formula & symmetry & system & method & remark & result & measured \\
\hline
Ba-Ga compound BaGa & Cmcm, orthorhombic & - & optB88-vdW & - & DOS near E$_F$ (about ±0.2 eV) 1.281 states/eV per atom; average electron speed at the Fermi level 2.659 10⁵ m/s & - \\
CsHS & P21/m & +1% biaxial strain in the (010) plane, other dimensions held & DD-RSH-CAM & - & calculated min. direct gap 6.004 eV & - \\
c-BN & - & +1.2% uniaxial deformation along [111] & DD-RSH-CAM & - & calculated min. direct gap 11.43 eV & BN (hexagonal (layered), P63/mmc): smallest direct gap = 6.42 eV (film, 300 K, photocurrent excitation spectroscopy) \\
ZnBeI$_3$Br & P1, triclinic & - & HSE06+D3 & - & V/N 37.4 Å³/atom & - \\
zincblende MgSe & - & +2.25% biaxial strain in (111), no Poisson relaxation & PET-MAD-S 1.6 (machine-learned potential) & without LO-TO splitting & ω$_{max}$(Γ) 261 cm-1 & - \\
litharge (PbO) & - & (110) biaxial strain, ε = -1.5% & optB88-vdW & - & calculated min. direct gap 2.034 eV & unstrained PbO (P4/nmm): smallest direct gap = 2.84 eV (300 K, optical absorption) \\
NbTi$_2$InB (niobium titanium indium boride) & P4/mmm, tetragonal & - & PET-OMat-S (machine-learned potential) & - & elastic constant C$_{44}$ 48.15 GPa; Voigt-Reuss-Hill Poisson ratio ν$_{VRH}$ 0.286; longitudinal wave speed c$_L$ in a polycrystal 5.998 km s⁻¹; aggregate shear-wave velocity V$_S$ 3.285 km s⁻¹; Debye characteristic temperature from elastic data 427.8 K & - \\
Au$_3$AlRh$_2$S$_6$ (gold aluminum rhodium sulfide) & C2/m, monoclinic & - & DFT (PBEsol) & - & longitudinal wave speed c$_L$ in a polycrystal 4.499 km s⁻¹; aggregate shear-wave velocity V$_S$ 2.129 km s⁻¹; Debye characteristic temperature from elastic data 269.3 K & - \\
NbRb$_2$CsSe$_3$Te & Cm, monoclinic & +2% uniaxial deformation along [010] & DFT (PBEsol) & - & calculated min. direct gap 1.818 eV & - \\
Mo$_2$TiSi$_2$C$_5$ & P3m1, trigonal & - & HSE06 hybrid DFT & - & DOS near E$_F$ (about ±0.2 eV) 0.272 states/eV per atom & - \\
AlGa$_3$PSb$_3$ & Cm, monoclinic & (010) biaxial strain, ε = -2% & r²SCAN+D4 & - & strain energy per atom 9.034 meV atom⁻¹; mean in-plane stress (negative in compression) -2.795 GPa & - \\
K5BrI4 & I4/mmm & - & DFT (PBEsol) & - & V/N 41.5 Å³/atom & - \\
SnHfS$_2$Te$_2$ & P3m1, trigonal & +3% uniaxial deformation along [11$\bar{2}$0], cell otherwise fixed & DFT-LDA & - & DOS near E$_F$ (about ±0.2 eV) 0.227 states/eV per atom & - \\
YHf$_2$B$_6$ (yttrium hafnium boride) & P6/mmm, hexagonal & - & RPA@r²SCAN & - & formation energy per atom -0.89 eV/atom & - \\
Ti-Zn compound Ti$_4$Zn & I4/mmm, tetragonal & (100) biaxial strain, ε = +1.2% & HSEsol & - & DOS near E$_F$ (about ±0.2 eV) 0.770 states/eV per atom; strain energy per atom 4.030 meV atom⁻¹; mean in-plane stress (negative in compression) 3.106 GPa & - \\
SbOF & R$\bar{3}$m, rhombohedral & - & HSE06 hybrid DFT & - & V/N 16.1 Å³/atom & SbOF (Pnma): volume = 16.62 Å³/atom (diffraction) \\
Mg3La3Zn2Al & P-62m & - & HSEsol & - & elastic constant C$_{33}$ 82.78 GPa; elastic constant C$_{44}$ 39.58 GPa; Voigt-Reuss-Hill Poisson ratio ν$_{VRH}$ 0.294; longitudinal wave speed c$_L$ in a polycrystal 4.086 km s⁻¹; aggregate shear-wave velocity V$_S$ 2.207 km s⁻¹; Debye characteristic temperature from elastic data 250.0 K & - \\
Ti4ZnCoN2 & Amm2 & - & SevenNet-l3i5 (machine-learned potential) & doubtful: the cell and its end members may not have kept one structure & mixing energy relative to Ti$_2$ZnN and Ti$_2$CoN in the Cmcm structure 25.40 meV atom⁻¹ & - \\
SnSe$_2$ (tin selenide) & R$\bar{3}$m, rhombohedral & - & r²SCAN+D3(BJ) & - & a-axis length 3.823 Å; lattice parameter c 19.00 Å; D$_{calc}$ 5.730 g/cm^3; mean nearest-neighbour distance 2.710 Å; average distance between Sn and its 6 nearest neighbours 2.710 Å & SnSe2 (trigonal, P-3m1): density = 6.01 g/cm³ \\
GeTe2 & P21/c & - & DFT-LDA & without LO-TO splitting & ω$_{max}$(Γ) 225 cm-1 & - \\
Sr-Ni compound Sr$_2$Ni$_3$ & P$\bar{3}$m1, trigonal & - & OFR2 & - & DOS near E$_F$ (about ±0.2 eV) 0.863 states/eV per atom & - \\
Ga$_2$PN & P$\bar{4}$m2, tetragonal & - & LDA (VWN) & - & calculated electronic band gap 0.00 eV & - \\
Hf-Rh-Pd compound HfRh$_2$Pd & P4/mmm, tetragonal & - & LAK & - & formation energy per atom -0.71 eV/atom & - \\
Ba$_4$SiGeTe$_8$ & Pm, monoclinic & - & HSE06 hybrid DFT & - & mixing energy relative to Ba$_2$SiTe$_4$ and Ba$_2$GeTe$_4$ in the P21/m structure 0.478 meV atom⁻¹ & - \\